Simulation summary

Task: estimate the DFT-PBEsol result for K9Te3H2F (P-3m1).
Answer: volume 29.1 Å³ per atom

Task: estimate the PW91 result for a neutral nitrogen monovacancy (site 1 of 2) in Hf5CN4 (R-3m) (periodic cell with 30 atoms).
Answer: density of states within about 0.4 eV of the Fermi level 0.263 states/eV per atom

Task: estimate the DFT-PBEsol result for bcc niobium metal.
Answer: volume 17.4 Å³ per atom
As measured, it has a volume of 18.07 Å³/atom (diffraction).

Task: estimate the DFT (LDA) result for a sheet of GeSe2 (P-3m1) (3 layers).
Answer: density of states within about 0.2 eV of the Fermi level 0.318 states/eV per atom

Task: estimate the DFT (r2SCAN) result for sulfur replacing nitrogen (site 2 of 3) in Hf3CN2 (P2/m) (1 out of 8).
Answer: density of states within about 0.4 eV of the Fermi level 0.256 states/eV per atom

Q: What does HSE06@PBE give for t-zirconium dioxide?
A: The computed smallest direct gap is 6.190 eV.
In experiments on ZrO2 (tetragonal, P42/nmc), the smallest direct gap is 5.87 eV (film, nanostructure, 5 nm layers in Al2O3 nanolaminate, Al2O3 absorption subtracted, optical transmission and reflection).

Task: estimate the PBE+D3(BJ) result for a sheet of InPN2 (P3m1) (1 layer).
Answer: density of states within about 0.2 eV of the Fermi level 0.217 states/eV per atom

Q: What does PET-OMAD-S (machine-learned potential) give for Sn3Si2Ge (I-4m2)?
A: The shear modulus (Hill average) is 25.34 GPa, the Young's modulus (Hill average) is 66.02 GPa, the elastic constant C11 is 91.96 GPa, the elastic constant C12 is 31.32 GPa, the elastic constant C13 is 43.74 GPa and the elastic constant C33 is 81.06 GPa.

Q: What does HSE06+D3(BJ) give for NaCl-type neodymium mononitride?
A: The largest spin moment on one atom is 2.850 μB.
Experimentally, it has an ordered moment of 2.69 μB (for Nd, powder neutron diffraction).

Task: estimate the DFT (r2SCAN) result for a neutral N vacancy in Ta2CN (P3m1) (36-atom cell).
Answer: mean outward shift of the defect site's first shell of neighbours -0.084 Å and largest shift of a host atom 0.304 Å

Task: estimate the PBE+D3(BJ) result for SnPb3I8 (tin lead iodide) (P-3m1).
Answer: density 5.866 g/cm³, mean distance to the nearest neighbour 3.212 Å, lattice constant a 9.072 Å, lattice constant c 6.972 Å, mean distance from Pb to its 6 nearest neighbours 3.238 Å and mean distance from Sn to its 6 nearest neighbours 3.194 Å

Q: What does MACE-MPA-0 (machine-learned potential) give for LaSi2NbO8 (I-4m2)?
A: The lowest optical phonon at the zone centre (negative if imaginary) is 103.2 cm⁻¹.